NbMoBC [No. 63] | r²SCAN | volume: 10.8 A^3/atom
Ca2CrRe2O12 [No. 15] | r²SCAN | volume: 13.9 A^3/atom
Sc8B8N3Br [No. 156] | r²SCAN | volume: 11.4 A^3/atom
BeO [No. 136] | r²SCAN | volume: 7.1 A^3/atom; vs experimental value: volume 6.97 Å³/atom (diffraction)
Cu4SnSiTe6 [No. 1] | r2SCAN+rVV10 | volume: 26.9 A^3/atom
Ta9Sn2C6 [No. 162] | r²SCAN | volume: 14.6 A^3/atom
LaNiGa [No. 129] | r²SCAN | volume: 21.3 A^3/atom; vs experimental value: LaNiGa (P21/c): volume 20.64 Å³/atom (diffraction)
MnCo [No. 221] | r²SCAN | volume: 11.5 A^3/atom